Calculated properties

crystal & symmetry & case & method & result & expt. \\
\hline
CdSnSiO5 & C2/c & -0.8% uniaxial strain along [001] & r2SCAN & V/N 12.1 Å3/atom & - \\
Ag2TiSe3 & Imm2 & - & WC & calculated lowest direct bandgap 1.083 eV & - \\
orthorhombic Sn₃HgS₄ & Cmmm & - & PBEsol & ρ 6.255 g/cm^3; average nearest-neighbour interatomic distance 2.825 angstrom; unit-cell parameter a 7.943 angstrom; lattice parameter b 11.37 angstrom; c 4.029 angstrom; average Sn-site bond length (6 nearest neighbors) 2.835 angstrom & - \\
Cu4SiGeSe6 & Cm & - & PBEsol & transverse sound velocity vt of the polycrystalline aggregate 2.259 km/s; Debye temperature derived from elastic moduli 274.3 K & - \\
delafossite AgAlO₂ & R-3m & biaxial ε∥ = -1%, (0001) plane & r2SCAN & unit-cell parameter a 2.851 angstrom; c 18.43 angstrom; ρ 6.409 g/cm^3; average nearest-neighbour interatomic distance 1.957 angstrom; shortest O–X distance (X in the first shell) 1.906 angstrom; maximum first-shell O–neighbour separation r_max 2.110 angstrom & unstrained AgAlO2 (3-layer polytype, R-3m): a = 2.89, c = 18.27 Å (powder) \\
orthorhombic TaMoPtNi & Pmmm & - & PET-OMat-S (machine-learned potential) & K0 230 GPa & - \\
rhombohedral HfSi₃C₄ & R3m & - & PBEsol & ΔEf -0.11 eV per atom & - \\
hexagonal SrPd₂In & P6₃/mmc & -1% strain applied along the [11-20] axis & PBEsol & lowest q = 0 optical phonon frequency ν_opt (minus sign if imaginary) 38.36 cm⁻¹ & - \\
tetragonal SrCaSn₂N₄ & P4mm & - & HSE06 & ΔEf -0.22 eV per atom & - \\
orthorhombic InGaAlSb₃ & Cmc2₁ & - & r2SCAN & ρ 5.138 g/cm^3; average nearest-neighbour interatomic distance 2.689 angstrom; unit-cell parameter a 4.431 angstrom; lattice parameter b 23.06 angstrom; c 7.298 angstrom; average Sb-site bond length (4 nearest neighbors) 2.724 angstrom & - \\
chalcopyrite BeGeN₂ & - & - & PBEsol & directionally averaged hole effective mass (harmonic mean) 0.544 mₑ; polycrystalline shear modulus in the Voigt-Reuss-Hill approximation 145.8 GPa; VRH Young's modulus 352.7 GPa; elastic constant C11 318.9 GPa; elastic constant C12 140.7 GPa & - \\
monoclinic CuAlSTe & Cc & +3% biaxial strain in (001), no Poisson relaxation & PBEsol & lowest q = 0 optical phonon frequency ν_opt (minus sign if imaginary) 69.88 cm⁻¹ & - \\
half-Heusler NbIrGe & - & - & TASK & directionally averaged hole effective mass (harmonic mean) 0.629 mₑ & - \\
tetragonal YRu₂GeP & I4mm & - & r2SCAN & V/N 16.6 Å3/atom & - \\
orthorhombic Ru₂CuAl & Pmmm & - & r2SCAN & ρ 9.370 g/cm^3; average nearest-neighbour interatomic distance 2.562 angstrom; unit-cell parameter a 2.966 angstrom; lattice parameter b 2.969 angstrom; c 5.890 angstrom; average Ru-site bond length (12 nearest neighbors) 2.694 angstrom & - \\
NaTbO2 & I41/amd & -1% biaxial strain in the (001) plane & PBEsol+U & largest on-site spin moment 5.888 μ_B & - \\